Computed values

trigonal CrHfAs2 (P-3m1), +1% (0001) biaxial strain
functional: N12
DOS near EF (about ±0.4 eV): 0.543 states/eV per atom
highest spin moment of any atom: 2.251 Bohr magnetons
E_strained − E_unstrained: 1.642 meV atom⁻¹
mean in-plane stress σ∥ (positive = tensile): 1.591 GPa

ScCuSSe (C2/m)
functional: DFT (PBEsol)
K0: 70 GPa

chalcopyrite BeSiN2
functional: DSH
theoretical electronic band gap: 5.7 eV

hexagonal NbIr3 (P63/mmc)
functional: DFT (PBEsol)
DOS near EF (about ±0.2 eV): 0.347 states/eV per atom

Ti3RuCu4 (P4/mmm)
functional: OFR2
remark: doubtful: it includes the strain energy of another functional's geometry
ΔHf: -0.3 eV/atom

L12 Pd3Sn (Pm-3m), +0.75% biaxial strain in the (111) plane
functional: DFT (r2SCAN)
V/N: 16 Å3/atom
experiment: unstrained Pd3Sn (Pm-3m): volume 15.71 Å³/atom (diffraction)

monoclinic Cu2CdSnSe3Te (Cm), -0.5% (010) biaxial strain
functional: DFT (r2SCAN)
lattice constant a: 8.389 Å
b lattice parameter: 8.441 Å
lattice constant c: 7.146 Å
mass density: 5.821 g/cm3
nearest-neighbor distance averaged over all atoms: 2.490 Å
smallest first-neighbour distance of tin: 2.587 Å

LaMnSi (P4/nmm), on the lattice of LaMnGe
functional: PBEsol+SOC
magnetic moment per atom: 0.6 μ_B/atom
experiment: unstrained LaMnSi (PbFCl type, P4/nmm): saturation moment per atom 0.08 μB

rhombohedral CaMgAsCl (R-3m)
functional: PET-OMAD-S+D3(BJ) (machine-learned potential)
V/N: 23 Å3/atom

α-SrSiO3 (C2/c), +0.8% biaxial strain in the (100) plane
functional: DFT (r2SCAN)
V/N: 15 Å3/atom
experiment: unstrained SrSiO3 (C2/c): volume 14.87 Å³/atom (293 K, diffraction)

trigonal In5AlP4As2 (P3m1), keeping the In5AlP4Sb2 lattice
functional: PET-OMat-S (machine-learned potential)
lowest zone-centre optic mode frequency (negative when imaginary): 33.50 cm⁻¹

hexagonal Mo4C2SiGe (P-6m2)
functional: hybrid DFT (HSE06)
C33: 347.1 GPa
C44: 98.02 GPa
Poisson's ratio (Voigt–Reuss–Hill average): 0.347
longitudinal wave speed cL in a polycrystal: 6.580 km s⁻¹
vt (polycrystal): 3.188 km s⁻¹
Debye temperature from elastic constants: 455.5 K

tetragonal CaPt3P (P4mm)
functional: PET-MAD-S 1.6 (machine-learned potential)
V/N: 18 Å3/atom

tetragonal HfZrGa (P4/nmm)
functional: BEEF-vdW
DOS near EF (about ±0.2 eV): 0.946 states/eV per atom

tetragonal GdIrSi3 (I4mm)
functional: optB86b-vdW+U
magnetic moment per atom: 1.4 μ_B/atom

hexagonal ZrAuZn4 (P6/mmm), (11-20) in-plane biaxial strain of +1.6%, no out-of-plane cell relaxation
functional: DFT (r2SCAN)
remark: without LO-TO splitting
highest Γ-point phonon frequency: 214 cm⁻¹

tetragonal ScCuOTe (P4/nmm)
functional: hybrid DFT (HSE06)
theoretical electronic band gap: 1.3 eV

orthorhombic SiHF3 (Cmc21), under 6 GPa
functional: HSE06+D3
theoretical electronic band gap: 10.2 eV

FeSi-type ReSi
functional: DFT (r2SCAN)
lattice constant a: 4.769 Å
mass density: 13.12 g/cm3
nearest-neighbor distance averaged over all atoms: 2.393 Å
experiment: a = 4.775 Å (FeSi type), density 13.4 g/cm³ (FeSi type (B20))

hexagonal RbVI3 (P63/mmc)
functional: DFT (r2SCAN)
remark: not the ground state; doubtful
directionally averaged hole effective mass (harmonic mean): 4.276 m₀

tetragonal ordered Sn0.8Ge0.2Se (I4)
functional: SevenNet-l3i5 (machine-learned potential)
ΔHf: -0.4 eV/atom

orthorhombic TaB (Cmcm), +1.5% uniaxial deformation along [001]
functional: DFT (r2SCAN)
maximum first-shell Ta–neighbour separation r_max: 2.548 Å
strain averaged over the two transverse directions: -0.330 %

cubic Rb2MgCdF6 (Fm-3m), (001) in-plane biaxial strain of +2.25%, no out-of-plane cell relaxation
functional: r2SCAN+SOC
E_strained − E_unstrained: 7.537 meV atom⁻¹
mean in-plane stress σ∥ (positive = tensile): 3.345 GPa

orthorhombic ZrSn2C3 (Imm2)
functional: PBE0-1/3
theoretical lowest direct bandgap: 3.145 eV

monoclinic In3AlSb2As2 (C2)
functional: DFT (PBEsol)
remark: doubtful: the gap is so narrow that the bands may be crossed or inverted
theoretical lowest direct bandgap: 0.046 eV

tetragonal Nb3Zn2In (P4/mmm)
functional: MACE-MPA-0 (machine-learned potential)
V/N: 17 Å3/atom

monoclinic PbN3Cl (P21/m), +0.8% uniaxial deformation along [001]
functional: SevenNet-l3i5 (machine-learned potential)
remark: doubtful: it relaxed to a cell whose proportions differ from the given one's by over 8%
E_strained − E_unstrained: 0.079 meV atom⁻¹
σ (uniaxial, tension positive): 0.168 GPa

orthorhombic SiC (Pnnm)
functional: PBEsol on HSE06 bands + spin-orbit coupling
electron mobility averaged over all directions at 300 K: 1904 cm2/V·s
Tr(μh)/3 at T = 300 K: 803.4 cm2/V·s
experiment: SiC (4H, P63mc): electron mobility 1000 cm²/(V s) (298 K, undoped); SiC (phase not stated): hole mobility 40 cm²/(V s) (300 K, drift mobility, purest material)

tetragonal Ge2SiC (P-4m2)
functional: GFN1-xTB (tight binding)
DOS near EF (about ±0.2 eV): 0.095 states/eV per atom

orthorhombic HfWAu8 (Cmmm)
functional: vdW-DF-cx
DOS near EF (about ±0.2 eV): 0.532 states/eV per atom

YNiSb (P63/mmc)
functional: DFT (r2SCAN)
lowest zone-centre optic mode frequency (negative when imaginary): -66.87 cm⁻¹

RuB (P-6m2)
functional: DFT (r2SCAN)
remark: without LO-TO splitting
highest Γ-point phonon frequency: 545 cm⁻¹